1. lithium niobate-type zinc metagermanate, -0.8% biaxial strain in the (11-20) plane: r2SCAN V/N 9.4 Å^3/atom
2. Fe3Al2Sn in P-3m1, trigonal: HSE06 (remark: doubtful: it includes the strain energy of another functional's geometry) heat of formation 0.26 eV per atom
3. Lu2CuO4 in I4/mmm, tetragonal: r2SCAN (remark: doubtful: it includes the strain energy of another functional's geometry) heat of formation -2.93 eV per atom
4. Ta2W3 in R-3m, rhombohedral: PET-OMAD-S (machine-learned potential) V/N 16.4 Å^3/atom
5. Pb2CoNbO6 in Fm-3m: HSE06 mass density 9.270 g/cm^3, nearest-neighbor distance averaged over all atoms 2.096 Å, unit-cell edge length a 7.800 Å, average distance from the Pb site to its 12 nearest neighbors 2.758 Å
6. ordered WSe1.25Te0.75 in P3m1, trigonal, -1% biaxial strain in the (0001) plane: PET-OMat-S+D3(BJ) (machine-learned potential) E_strain 2.664 meV/atom, average in-plane stress (tensile positive) -2.026 GPa
7. CdPb3S3Se in Pmmm: PBEsol heat of formation -0.50 eV per atom
8. Mn2FeGa in P4/mmm, tetragonal: rMS-RPBEl net magnetic moment μ 1.78 Bohr magnetons per atom; vs expt.: Mn2FeGa (tetragonal Heusler (D0_22-type), I4/mmm): saturation moment per atom 0.1775 μB (5 K, magnetometry)